Calculated properties

compound, space group, case, functional, result, experiment
FeCo2, -, "(0001) film, about 12 Å thick ({111} on the underlying cubic axes)", DFT (LDA), total magnetic moment per atom 1.91 μB/atom, -
AgCrSe2, R3m, "Rb substituting for Ag, 1 in 7", DFT-r2SCAN, net magnetic moment of the simulation cell (spin only) 21 μB; maximum local spin moment 3.219 μB, -
HfSnO4, P-42_1m, "indium-on-hafnium substitution, 1 in 4", PBEsol+U, calculated largest eigenvalue gap in the neighborhood of the Fermi level 2.375 eV; calculated ε(lowest unoccupied) − ε(highest occupied) 0.000 eV, -
ThFePb, P-62m, -, DFT-r2SCAN, total magnetic moment per atom 0.46 μB/atom, -
HfSiO4, I4_1md, -, DFT-PBEsol, atomic volume 10.2 Å3/atom, HfSiO4 (I41/amd): volume = 10.73 Å³/atom (diffraction)
M'-type YTaO4, -, "neutral tantalum vacancy, 24-atom cell", DFT-PBE, calculated largest eigenvalue gap in the neighborhood of the Fermi level 2.688 eV; calculated ε(lowest unoccupied) − ε(highest occupied) 0.000 eV, "YTaO4 (P2/c): optical gap = 5.1 eV (at an unstated temperature, from absorption and luminescence, on a powder)"
CoPtCu, P3m1, "(11-20) surface, 6.6 Å film", DFT-r2SCAN, DOS near E_F (about ±0.2 eV) 0.608 states/eV per atom; spin polarisation near the Fermi level -41.26 %; maximum local spin moment 2.099 μB, -
hcp Li, -, "cadmium on a lattice site, 1 in 48", DFT-PBEsol, DOS near E_F (about ±0.4 eV) 0.459 states/eV per atom, -